Computed values

Q: What does LDA give for ordered W0.25Mo0.75Te2 (Pmm2, #25) (-0.8% biaxial strain in the (010) plane)?
A: The theoretical direct band gap is 0.769 eV.

Task: estimate the HSEsol result for Pb2ScSbO6 (Amm2).
Answer: theoretical direct band gap 2.284 eV

Task: estimate the HSE06 result for tetragonal PbTiO3 (P4mm) (+2.4% uniaxial strain along [110]).
Answer: theoretical direct band gap 3.220 eV

Q: What does r2SCAN+D3(BJ) give for TiSnS4 (Cm, #8) (remark: doubtful: the gap is so narrow that the bands may be crossed or inverted)?
A: The theoretical direct band gap is 0.745 eV.

Task: estimate the PBE+D3(BJ) result for Be4Se3S (P-43m) (-3% biaxial strain in the (111) plane).
Answer: theoretical direct band gap 2.327 eV

Task: estimate the PBE0@PBE result for ordered Sr0.5Ca0.5ZrO3 (Imm2, #44) (at 5 GPa).
Answer: theoretical direct band gap 6.473 eV

Task: estimate the PBEsol0 result for Mg2ScVO6 (Cc, #9).
Answer: theoretical direct band gap 4.397 eV

Q: What does LDA give for ordered K0.5Li0.5TaO3 (R3m, #160)?
A: The theoretical direct band gap is 1.997 eV.

Task: estimate the SCAN result for YLuTa2O8 (P2, #3) (+3% uniaxial strain along [100]).
Answer: theoretical direct band gap 4.772 eV

Q: What does GW (G0W0 from PBE) give for HfPtS4 (P2/m, #10) (+2% biaxial strain in the (100) plane) (remark: doubtful: the step to a band edge, which was taken from another method's bands, may not hold here)?
A: The theoretical direct band gap is 1.489 eV.

Task: estimate the PBE result for a sheet of Y2Se3.
Answer: theoretical direct band gap 2.499 eV

Measurements on MgZnO2 (alloy, P63mc) find a band gap of 4.5 eV (film).
Q: What does PBE give for MgZnO2 (P4/mmm) (-1.6% uniaxial strain along [110])?
A: The theoretical direct band gap is 2.616 eV.